Simulation summary

GGA-PBEsol predicts that Cs2GeH6 in Fm-3m, cubic has a CBM effective mass of 0.41 mₑ.
r²SCAN predicts that MoWAl6 in P4/mmm (remark: without LO-TO splitting) has a highest Γ-point phonon frequency of 392 1/cm.
In the lab, RbCl (Fm-3m) shows a volume of 35.60 Å³/atom (diffraction). GGA-PBE gives rocksalt RbCl in Fm-3m, cubic a volume per atom of 37.6 Å^3/atom.
r²SCAN gives TaTiC in P3m1, trigonal (remark: doubtful: the cell is unstable against strain in DFT) a single-crystal elastic constant C11 of 427.4 GPa, a single-crystal elastic constant C12 of 102.5 GPa, a single-crystal elastic constant C13 of 89.21 GPa, a single-crystal elastic constant C33 of 411.7 GPa and a single-crystal elastic constant C44 of -67.93 GPa.